Calculated properties

Task: estimate the r²SCAN+SOC result for the (101) surface plane of AuAg$_{2}$S$_{2}$ (I4/mmm) (3.6 Å film) (remark: doubtful: it includes the strain energy of another functional's geometry).
Answer: E$_{surf}$ 0.4 J/m2

Q: What does r²SCAN+rVV10 give for Fe substituting for Mn (site 2 of 3) in Mn3WO6 (R3) (1 in 12)?
A: The total spin moment m$_{s}$ of the cell is 19 μB and the maximum site-projected spin moment is 4.241 μB.

Task: estimate the r2SCAN result for the neutral antimony vacancy (VSb) (site 1 of 3) in B$_{6}$P$_{2}$AsSb$_{3}$ (P3m1) (48-atom cell, from the pure elements).
Answer: formation energy 4.5 eV

Q: What does PBEsol give for a (001) film of ScZr8 (about 9 Å thick, with Y for the outermost Sc)?
A: The mean nearest-neighbour distance is 2.998 Å, the separation of the outermost nuclei along the surface normal is 7.319 Å and the minimum distance d$_{min}$ from a substitution site to any atom in the rest of the slab is 3.280 Å.

Q: What does WC give for a strontium-on-indium substitution (SrIn) in inverse perovskite Sc$_{3}$InN (1 in 8)?
A: The DOS within ~0.4 eV of E$_{F}$ is 0.710 states/eV per atom.

Task: estimate the r²SCAN+rVV10 result for a magnesium-on-manganese substitution (MgMn) in Ba$_{3}$Mn$_{2}$WO$_{9}$ (P$\bar{3}$m1) (1 in 4).
Answer: total spin moment m$_{s}$ of the cell 11 μB and maximum site-projected spin moment 3.793 μB

Q: What does PBEsol give for Ti2WMn3 (P4/mmm)?
A: The lattice parameter a is 2.946 Å and the lattice parameter c is 8.854 Å.

Q: What does PBEsol give for the (010) surface of Fe11Si (Cmmm) (5.9 Å film)?
A: The E$_{surf}$ is 3.1 J/m2.

Task: estimate the r2SCAN result for a neutral Zn-on-P antisite (4-fold site) in Ca3Cu2Zn2P4 (P-3m1) (44-atom cell).
Answer: average outward relaxation of the first-neighbor shell around the defect -0.007 Å and maximum host-atom displacement 0.121 Å

Q: What does HSE06 give for the (100) surface plane of Fe$_{2}$Co$_{3}$Ni$_{2}$ (C2/m) (11.5 Å film)?
A: The calculated energy band gap is 0.0 eV.

Task: estimate the MS0 result for a rhenium-on-manganese substitution (ReMn) in YMnCo$_{4}$ (F$\bar{4}$3m) (1 in 4) (remark: doubtful: it includes the strain energy of another functional's geometry).
Answer: substitutional energy 1.3 eV

Task: estimate the PBEsol result for Li$_{2}$CdSiSeS$_{2}$Te (P1).
Answer: V/N 23 Å³/atom

Task: estimate the r2SCAN result for the (110) surface of MgSc5Zn4 (P4/mmm) (9.3 Å film).
Answer: calculated energy band gap 0.0 eV

Task: estimate the PET-MAD-S 1.6 (machine-learned potential) result for CaAg2Al2 (P4/nmm).
Answer: V/N 21 Å³/atom

Task: estimate the OFR2 result for Ga substituting for Zn in ZnTa2N4 (I41/amd) (1 in 4).
Answer: calculated width of the largest electronic gap close to E$_{F}$ 0.376 eV and calculated highest occupied to lowest unoccupied eigenvalue gap 0.000 eV

Measurements on In0.25Ga0.75N (alloy, P63mc) find a band gap of 2.55 eV (film, 105 nm, 295 K, optical transmission).
Q: What does HISS give for famatinite-type In$_{0.25}$Ga$_{0.75}$N?
A: The calculated energy band gap is 3.0 eV.

Q: What does BEEF-vdW give for Nb$_{6}$PtB$_{7}$ (C2/c) (far pair)?
A: The DOS within ~0.4 eV of E$_{F}$ is 0.363 states/eV per atom.

Task: estimate the HSE06 result for a neutral Sb-on-As antisite (site 3 of 4) in In7P2As4Sb (R3m) (42-atom cell).
Answer: calculated width of the largest electronic gap close to E$_{F}$ 0.250 eV and calculated highest occupied to lowest unoccupied eigenvalue gap 0.250 eV

Q: What does MACE-MPA-0 (machine-learned potential) give for the (001) surface plane of CaCrO$_{3}$ (Pnma) (10.5 Å film) (remark: not the ground state)?
A: The E$_{surf}$ is 0.8 J/m2.

Q: What does MACE-MPA-0 (machine-learned potential) give for the (100) surface plane of CaFeC (P4/nmm) (12.0 Å film)?
A: The E$_{surf}$ is 1.3 J/m2.

Q: What does PBEsol give for Ni2DySi2(100) (I4/mmm) (5.9 Å thick film)?
A: The E$_{surf}$ is 1.9 J/m2.

Q: What does PET-OMat-S (machine-learned potential) give for neutral nitrogen at an interstitial site (N$_{i}$) in NbZn$_{2}$Al (P4/mmm) (32-atom cell, from the pure elements)?
A: The formation energy is 0.5 eV.

Task: estimate the r2SCAN result for the neutral titanium vacancy (VTi) in Ti$_{2}$Ru$_{3}$IrAl$_{2}$ (P4/mmm) (32-atom cell, from the pure elements).
Answer: formation energy 5.3 eV

Q: What does MVS give for MgZrNi (P$\bar{6}$2m)?
A: The calculated energy band gap is 0.0 eV.